Simulation summary

In experiments on SbI3 (R-3), the band gap is 2.3 eV. trigonal SbI₃ was studied in PBE+D3(BJ), where its theoretical E_gap equals 1.99 eV. a (001)-oriented monoclinic Ta₂NbGe₃Si₃ surface [C2, monoclinic] (20.0 Å thin film) was studied in DFT (PBEsol), where its average distance from each atom to its closest neighbor equals 2.576 Å, its geometric slab thickness excluding atomic radii equals 18.64 Å and its minimum nearest-neighbour distance equals 2.509 Å. Within HSE06 hybrid DFT, the (100) surface of HfZrTi2O8 [I-4m2] (10.2 Å film) is found to have an electron affinity χ of 3.54 eV. An In-for-Mg substitution in normal spinel MgGa₂O₄ (1/4 substitution) was studied in vdW-DF-cx, where its energy of substitution equals 4.28 eV. monoclinic Sn₄SSe₇ [Pm, monoclinic] was studied in PBE+D3 (remark: doubtful: it includes the strain energy of another functional's geometry), where its E_f equals -0.32 eV/atom. Experimentally, bulk NbP (I41md) has a band gap of 0 eV (a metal, no gap). Within revPBE, a (110)-oriented tetragonal NbP surface [I4₁md, tetragonal] (3.5 Å thin film) is found to have a theoretical E_gap of 0.00 eV. tetragonal NaYZnN₂ [I4mm, tetragonal] was studied in PET-OMAD-S (machine-learned potential), where its elastic stiffness constant C44 equals 22.14 GPa. Within DFT-LDA, a neutral vacancy on the Ag sublattice in hexagonal KMo₂AgC₂ [P6̄m2, hexagonal] (24-site supercell, all Δμ = 0 relative to the elemental phases) (remark: doubtful: it includes the strain energy of another functional's geometry) is found to have an E_form of 1.83 eV.